{"formula": "GaO3Sc", "sg": "Cm", "case": "on the lattice of InGaO3", "xc": "DFT (LDA)", "theoretical bandgap [eV]": 2.69}
{"formula": "Ge2BiSbTe5", "sg": "R3m", "case": "-0.5% biaxial strain in the (0001) plane", "xc": "r2SCAN+rVV10", "theoretical bandgap [eV]": 0.21}
{"formula": "Co3IrSi8", "sg": "Cmmm", "case": "at 4 GPa", "xc": "DFT-PBE", "theoretical bandgap [eV]": 0.00}
{"formula": "ordered Sn0.5Ge0.5Te", "sg": "Cm", "xc": "hybrid DFT (HSE06)", "theoretical bandgap [eV]": 0.50}
{"formula": "ordered SnS0.25Se0.75", "sg": "Pm", "xc": "HSE06@PBE", "theoretical bandgap [eV]": 1.03, "expt.": "SnS0.25Se0.75 (alloy, Pnma): band gap = 0.94 eV (300 K)"}
{"formula": "Bi3GeScTe7", "sg": "P3m1", "xc": "hybrid DFT (HSE06)", "theoretical bandgap [eV]": 1.18}
{"formula": "Cu4Si4SrZr", "sg": "P4mm", "xc": "DFT (r2SCAN)", "theoretical bandgap [eV]": 0.00}
{"formula": "Ag3LiO2", "sg": "R-3m", "case": "at 7.5 GPa", "xc": "DFT-PBEsol", "theoretical bandgap [eV]": 1.30}
{"formula": "ordered Hg0.5Zn0.5S", "sg": "P3m1", "case": "-0.5% biaxial strain in the (10-10) plane", "xc": "TASK", "theoretical bandgap [eV]": 1.69}
{"formula": "wurtzite indium nitride", "case": "-1.5% uniaxial strain along [0001], other dimensions held", "xc": "HSEsol", "remark": "doubtful: the step to a band edge, which was taken from another method's bands, may not hold here", "theoretical bandgap [eV]": 0.77, "expt.": "unstrained InN (P63mc): band gap = 0.7 eV (approximate)"}
{"formula": "ordered CuS0.75Se0.25", "sg": "P3m1", "xc": "DFT (LDA)", "theoretical bandgap [eV]": 0.00}
{"formula": "ordered Li2Ge0.5Si0.5P2", "sg": "Amm2", "case": "on the lattice of Li4PbSiP4", "xc": "DFT-PBEsol", "theoretical bandgap [eV]": 0.00}